First-principles data

Task: estimate the LDA result for ZrHfN2 [P-6m2].
Answer: density of states within about 0.2 eV of the Fermi level 0.251 states/eV per atom

Task: estimate the LDA result for Ta3Sb [Pm-3n].
Answer: volume 17.5 Å³/atom
Measurements on Ta3Sb (Pm-3n) find a volume of 18.24 Å³/atom (diffraction).

Task: estimate the PBEsol+D3 result for zinc-blende ZnS [F-43m] (+1% biaxial strain in the (001) plane).
Answer: energy relative to the unstrained cell 1.080 meV/atom and mean in-plane stress, positive in tension 0.810 GPa

Task: estimate the PBEsol result for AlN.
Answer: hole mass (harmonic mean over directions) 0.679 m_e, shear modulus (Hill average) 119.8 GPa, Young's modulus (Hill average) 300.1 GPa, elastic constant C11 381.4 GPa, elastic constant C12 137.6 GPa and elastic constant C13 107.4 GPa
In experiments on it, the shear modulus is 126 GPa (ceramic, hot-pressed), the Young's modulus is 350 GPa (hexagonal, ceramic, approximate), the C11 is 411 GPa (wurtzite, single crystal, Brillouin scattering), the C12 is 148.4 GPa (wurtzite) and the C13 is 100 GPa (wurtzite, 300 K).